Computed values

We ran r2SCAN+D3(BJ) on LuBrI2 in P21/m (-0.75% biaxial strain in the (010) plane) and found that its frequency of the lowest Γ-point optical mode (negative values denote imaginary frequencies) is 31.94 cm-1. We ran HSE on orthorhombic CdLa3Sn2Zn in Imm2 and found that its calculated E_g is 0.00 eV. We ran r²SCAN on Ta3In in P4/mmm and found that its calculated E_g is 0.00 eV. We ran r²SCAN on 2H-silver aluminium oxide (+2% equibiaxial strain in (0001)) and found that its unit-cell parameter a is 2.937 angstrom, its lattice parameter c is 12.19 angstrom, its mass density is 6.086 g/cm³, its mean NN distance is 1.981 angstrom, its minimum first-shell coordination distance d_min of O is 1.938 angstrom and its first-shell O bond distance (max.) is 2.108 angstrom. Experimentally, unstrained AgAlO2 (2H, P63/mmc) has a = 2.896, c = 12.219 Å (single crystal, X-ray diffraction). We ran GGA-PBEsol on YScO3 in Pnma and found that its frequency of the lowest Γ-point optical mode (negative values denote imaginary frequencies) is 91.86 cm-1, its relative permittivity ε_r (electronic contribution, averaged over directions) is 4.759 and its direction-averaged n(0) is 2.181. We ran r2SCAN+D3(BJ)-ATM on cubic H6KRhSr in F-43m (+3% (110) biaxial strain, out-of-plane dimension fixed) and found that its calculated minimum vertical band gap is 3.337 eV. We ran rVV10 on 1T-SnSe2 in P-3m1 (remark: doubtful: it relaxed to a cell whose proportions differ from the given one's by over 8%) and found that its mean atomic volume is 27.0 A^3/atom. Experimentally, it has a volume of 25.64 Å³/atom (diffraction). We ran rVV10 on ZnGaN2 in P-4m2 and found that its mean atomic volume is 12.2 A^3/atom.